Calculated properties

Within r²SCAN, Zr2Fe3Si (space group P63/mmc) is found to have an a of 4.982 Å, a lattice parameter c of 8.164 Å, a crystal density of 7.154 g cm⁻³, a mean NN distance of 2.618 Å and a separation of the closest pair of atoms of 2.452 Å.
The Ta_La defect (site 1 of 2) in cubic La2O3 (space group Ia-3, cubic) (1 in 16) was studied in r²SCAN, where its a equals 11.27 Å, its mean dopant–neighbour distance over the 6 closest atoms equals 2.027 Å and its relative variation of the volume per atom equals -2.768 %.
Within r²SCAN, Mg3Rh3In (space group R-3m, rhombohedral) is found to have an a of 8.803 Å and a lattice parameter c of 5.364 Å.
Within GGA-PBEsol, Cr7Se8 (space group C2/m, monoclinic) is found to have an a of 11.65 Å, a lattice parameter b of 7.375 Å and a lattice parameter c of 8.371 Å. When it is measured, b = 7.374 Å (diffraction, on the paper's own axes).
Y substituting for Ca in CaB2C2 (space group I4/mcm) (1 in 8) was studied in r²SCAN, where its a equals 5.343 Å, its lattice parameter c equals 7.350 Å, its mean dopant–neighbour distance over the 16 closest atoms equals 2.721 Å and its relative variation of the volume per atom equals -0.673 %.
Within r²SCAN, V5Si (space group Cmmm, orthorhombic) is found to have an a of 4.077 Å, a lattice parameter b of 12.28 Å, a lattice parameter c of 3.120 Å, a crystal density of 6.013 g cm⁻³, a mean NN distance of 2.536 Å and a separation of the closest pair of atoms of 2.504 Å.
CdHgSeTe (space group P2, monoclinic) was studied in r²SCAN, where its a equals 7.728 Å, its lattice parameter b equals 4.381 Å and its lattice parameter c equals 10.14 Å.
Within r²SCAN, Si substituting for As in Ga4N3As (space group Pm) (1 in 4) is found to have an a of 5.575 Å, a lattice parameter b of 3.278 Å, a lattice parameter c of 5.999 Å, a mean dopant–neighbour distance over the 4 closest atoms of 2.300 Å and a relative variation of the volume per atom of -0.577 %.
Ta substituting for Mo in W3Mo (space group C2/m) (1 in 8) was studied in r²SCAN, where its a equals 10.50 Å, its lattice parameter b equals 8.961 Å, its lattice parameter c equals 2.747 Å, its mean dopant–neighbour distance over the 8 closest atoms equals 2.762 Å and its relative variation of the volume per atom equals 0.388 %.
Within r²SCAN, As substituting for S in Cu2CdGeS2Te2 (space group Fmm2) (1 in 8) is found to have an a of 8.186 Å, a lattice parameter b of 8.294 Å, a lattice parameter c of 11.37 Å, a mean dopant–neighbour distance over the 4 closest atoms of 2.430 Å and a relative variation of the volume per atom of 0.695 %.
Sr substituting for La in LaRuGeSi2 (space group I4mm) (1 in 9) was studied in r²SCAN, where its a equals 4.293 Å, its lattice parameter c equals 10.16 Å, its mean dopant–neighbour distance over the 17 closest atoms equals 3.325 Å and its relative variation of the volume per atom equals 0.066 %.
The Cd_Ir defect in pyrite-type IrO2 (6.25% Cd) was studied in r²SCAN, where its a equals 4.906 Å, its mean dopant–neighbour distance over the 6 closest atoms equals 2.174 Å and its relative variation of the volume per atom equals 1.538 %.
Within r²SCAN, ScRhIn5 (space group P4/mmm, tetragonal) is found to have an a of 4.570 Å and a lattice parameter c of 7.302 Å.
Within r²SCAN, the Pd_Mo defect in beta-MoB2 (space group R-3m, rhombohedral) (25% Pd) is found to have an a of 3.006 Å, a lattice parameter c of 21.25 Å, a mean dopant–neighbour distance over the 10 closest atoms of 2.469 Å and a relative variation of the volume per atom of 1.319 %.
Within GGA-PBEsol, the Pd_Rh defect in L12 TaRh3 (1 in 24) is found to have an a of 3.848 Å, a mean dopant–neighbour distance over the 12 closest atoms of 2.734 Å and a relative variation of the volume per atom of 0.202 %.
Within r²SCAN, Ca2Pd4Ga3Si (space group P-4m2) is found to have an a of 4.128 Å and a lattice parameter c of 10.79 Å.